First-principles data

Ag3Zr2F14 (space group P-1) / HSE06 hybrid DFT / theoretical bandgap energy 2.90 eV
Rb3SmTb2Te6 (space group C2/m) / r2SCAN+rVV10 shifted to the HSE06 gap (remark: 4f levels left out) / theoretical absorption edge offset above Eg 0.89 eV / photon energy at which the direct absorption coefficient reaches 10 μm⁻¹ 2.89 eV / direct contribution to the absorption coefficient at 589 nm 0.00 per μm / limiting efficiency of a 0.5-micrometre-thick solar cell based on the direct absorption spectrum 4.5 %
Sn5W8O22 (space group P63/m), Sn-119 Mossbauer data / r2SCAN meta-GGA / ⟨δ⟩ relative to CaSnO3 or SnO2 3.28 mm/s
dicobalt boride (Co2B) (space group Pnma) / r2SCAN meta-GGA / cell volume per atom 8.7 A^3/atom [experiment: Co2B (I4/mcm): volume 8.85 Å³/atom (diffraction)]
La6P2NSe3 (space group C2/m) / r2SCAN+rVV10 / N(EF) 0.40 per eV per atom
Ca2RhZn (space group Amm2) / r2SCAN meta-GGA / ratio of absorption cross-section to particle volume for a small sphere suspended in water at wavelengths of 400 to 700 nm 24 μm²/μm³ / ratio of absorption cross-section to particle volume for a small sphere suspended in water at wavelengths of 700 to 1350 nm 6.6 μm²/μm³
Sr2CaZn (space group Imm2) / r2SCAN meta-GGA / worst-axis ρ0λ 68.3 ×10⁻¹⁶ Ω m²
Y5Au4Zn (space group P4/mmm) / r2SCAN meta-GGA / cell volume per atom 22.9 A^3/atom